Mg2PN3 (space group Cmc2_1, #36) | r2SCAN | volume per atom 10.8 Å³ per atom [experiment: volume 10.87 Å³/atom (diffraction)]